Computed values

SrPbZrTiO6 (P4mm), under uniaxial strain of +3% in the [001] direction, other dimensions fixed / HSE / calculated VBM–CBM gap: 3.25 eV
tin nitride (P31c) / GGA-PBEsol / isotropic shear modulus μ (Hill approximation): 44.09 GPa / E_VRH: 117.7 GPa / C11: 179.3 GPa / C12: 90.89 GPa / C13: 85.21 GPa; vs lab value: Sn3N4 (γ, spinel, Fd-3m): shear modulus 64 GPa (nanoindentation)
Li2BiAsO6 (P4/m) / MACE-MPA-0 (machine-learned potential) / bulk modulus B: 117 GPa
CrCoAs (P4/nmm), +1.5% biaxial strain in the (001) plane / LDA / calculated VBM–CBM gap: 0.00 eV
ZrCu (Pm-3m) / r2SCAN+rVV10 / D(E) averaged from about 0.2 eV below to about 0.2 eV above EF: 1.382 states/eV per atom / average Fermi velocity: 2.927 10⁵ m/s / isotropic shear modulus μ (Hill approximation): 28.22 GPa / E_VRH: 78.96 GPa / C11: 150.8 GPa / C12: 120.3 GPa; vs lab value: ZrCu (amorphous): shear modulus 28.7 GPa (ultrasonic velocity), Young's modulus 85.3 GPa (293 K)
Pb2Si3C3Sn2 (R3m) / rev-vdW-DF2 / lattice parameter a: 3.246 Å / lattice parameter c: 60.03 Å / density: 7.020 g cm⁻³ / average nearest-neighbor distance: 2.273 Å
K2LiBiCl6 (P4/mmm) / PBEsol+D3(BJ) / volume per atom: 28.8 Å³/atom
FeO (Fm-3m), started as R-3m / GGA-PBE / volume per atom: 10.0 Å³/atom; vs lab value: volume 10.12 Å³/atom (298 K, diffraction)
HfPtSe4 (C2/m) / rev-vdW-DF2 / calculated VBM–CBM gap: 0.00 eV
BaSrGe2O6 (P4/mmm) / WC (remark: doubtful: it includes the strain energy of another functional's geometry) / E_f: -2.25 eV/atom
Gd2Ni4Si5 (Cmcm) / PBE+U / E_f: -0.63 eV/atom
Ga5BAs6 (Pmm2) / GGA-PBEsol / harmonic mean of the directional hole effective masses: 0.095 m₀